Calculated properties

Compound; Space group; System; experimental value; Theory; Remark; Result
monoclinic Al5Cu4Rh; C2/m; biaxially strained by +4.5% in the (010) plane; -; r²SCAN; -; "lattice constant a 12.63 Å; lattice constant b 3.907 Å; lattice constant c 7.099 Å; density 5.550 g/cm³; mean distance to the nearest neighbour 2.511 Å; shortest distance from Cu to its first shell of neighbours 2.498 Å"
Fe3Cd2B2; Cmmm; -; -; PBEsol; -; net magnetic moment 0.60 μB/atom
trigonal Nb3Se7Te3Ti2; P3m1; -; -; r2SCAN+rVV10; -; "density 6.125 g/cm³; mean distance to the nearest neighbour 2.623 Å; lattice constant a 3.574 Å; lattice constant c 32.10 Å; mean distance from the Nb site to its 6 nearest neighbours 2.673 Å"
trigonal F6FeGaRb; P312; shear strain of +1.2% between the [0001] and [1-100] directions; -; PBEsol; -; "largest spin moment on one atom 3.521 μB; shear stress 0.139 GPa"
orthorhombic CrRh10V; Imm2; -; -; HSE06; -; theoretical band gap 0.00 eV
hexagonal CuTe2Ti6; P-62m; -; -; r²SCAN; -; density of states within about 0.2 eV of the Fermi level 0.584 states/eV per atom
delafossite CoO2Pd; R-3m; shear strain of +3.6% between the [1-100] and [0001] directions; -; LDA; -; "density of states within about 0.2 eV of the Fermi level 0.213 states/eV per atom; mean Fermi velocity 4.147 10⁵ m/s"
orthorhombic AlGaLaZn2; Imm2; biaxially strained by -0.5% in the (001) plane; -; AM05; -; density of states within about 0.2 eV of the Fermi level 0.284 states/eV per atom
orthorhombic Co3Ni3Pd2; Pmmm; -; -; r²SCAN; doubtful: it includes the strain energy of another functional's geometry; formation energy 0.04 eV/atom
HfTiZr4Sn4; P4/m; on the lattice of HfTiZr4Ga4; -; HISS; -; density of states within about 0.2 eV of the Fermi level 0.522 states/eV per atom
monoclinic Se2Sn3Te4Zn3; C2/m; -; -; PBEsol; -; formation energy -0.26 eV/atom
cubic Cu3W; Fm-3m; biaxially strained by -1.2% in the (001) plane; -; EAM (force field); -; "energy relative to the unstrained cell 0.520 meV/atom; mean in-plane stress, positive in tension -0.509 GPa"
monoclinic C4H16Cl4FeN2; P21/c; -; -; r2SCAN+D3(BJ); -; lowest optical phonon at the zone centre (negative if imaginary) 31.64 cm⁻¹
monoclinic C2H16B9N; P21; -; volume = 8.97 Å³/atom (293 K, diffraction); PET-OMat-S+D3(BJ) (machine-learned potential); -; volume 8.7 Å³/atom
NbMo2Se2Te4; P3m1; -; -; rev-vdW-DF2; -; density of states within about 0.2 eV of the Fermi level 0.536 states/eV per atom
orthorhombic CuGaO2; Pna21; uniaxial strain ∥ [001]: -1.6%; "CuGaO2 (Pna21): a = 5.46, b = 6.61, c = 5.274 Å (293 K, diffraction, on the paper's own axes); unstrained CuGaO2 (R-3m): density = 6.034 g/cm³ (X-ray)"; r²SCAN; -; "lattice constant a 5.369 Å; lattice constant b 6.562 Å; lattice constant c 5.355 Å; density 5.819 g/cm³; mean distance to the nearest neighbour 1.879 Å; shortest distance from O to its first shell of neighbours 1.849 Å"
monoclinic IN3Pb; P21/m; -; -; r²SCAN; -; "density 6.016 g/cm³; mean distance to the nearest neighbour 1.892 Å; lattice constant a 5.824 Å; lattice constant b 4.596 Å; lattice constant c 8.008 Å; β of the conventional cell 104.4 °"
cubic B12Ta; Fm-3m; -; -; HSE06; -; theoretical band gap 0.00 eV
IrZn2Ge; P63/mmc; -; -; vdW-DF-C09; doubtful: it includes the strain energy of another functional's geometry; formation energy -0.22 eV/atom
rhombohedral Hg5MgSe6; R32; -; -; PBEsol; -; volume 28.0 Å³/atom
tetragonal CuFeMg2O3Se; P4/nmm; -; -; PBEsol; -; formation energy -1.36 eV/atom
trigonal CoCu5Ru2; P3m1; -; -; r2SCAN+rVV10; -; "density of states within about 0.2 eV of the Fermi level 0.622 states/eV per atom; spin polarisation near the Fermi level 8.06 %; largest spin moment on one atom 1.897 μB"
tetragonal In4Ni; I4/mmm; -; -; r²SCAN; -; "density 7.938 g/cm³; mean distance to the nearest neighbour 2.887 Å; lattice constant a 3.137 Å; lattice constant c 22.02 Å; mean distance from the In site to its 12 nearest neighbours 3.206 Å"
LiLaO2; P4/nmm; -; -; r²SCAN; -; volume 14.4 Å³/atom